First-principles data

LAK gives Ir₂CoNiCu₂Al₆ (I4mm, No. 107) a density of states within about 0.4 eV of the Fermi energy of 0.282 states/eV per atom.

HSE06 gives CdB₂PbO₆ (R3̄, No. 148) ((101̄0) biaxial strain, ε = -1.2%) a calculated minimum direct energy gap of 3.441 eV.

AM05+U gives Mg₂HfO₄ (Imma, No. 74) a calculated energy band gap of 4.24 eV.

HSE06 predicts that Hf5TiS6 (P-62m) (+2% biaxial strain in the (0001) plane) has a density of states within about 0.4 eV of the Fermi energy of 0.085 states/eV per atom, a ΔE vs. the undeformed cell of 11.81 meV atom⁻¹ and a ⟨σ_∥⟩ (tension positive) of 5.521 GPa.

HSE06+D3(BJ) predicts that ordered GeS₀.₅Te₁.₅ (Cm, No. 8) ((001) biaxial strain, ε = +1.6%) (remark: doubtful: a label or description may not fit the structure that was computed) has a calculated minimum direct energy gap of 0.789 eV, a ΔE vs. the undeformed cell of 2.736 meV atom⁻¹ and a ⟨σ_∥⟩ (tension positive) of 0.872 GPa.

PBEsol predicts that Ga₂AlP₂As (Imm2, No. 44) has a bulk modulus B of 80 GPa.

optB88-vdW gives Sb₂SeTe₂ (C2/m, No. 12) a cell volume per atom of 32.7 Å3/atom. Experiment gives Sb2SeTe2 (R-3m) a volume of 30.32 Å³/atom (302 K, diffraction).

PBEsol predicts that TaW₂N₃ (Cm, No. 8) has a cell volume per atom of 10.2 Å3/atom.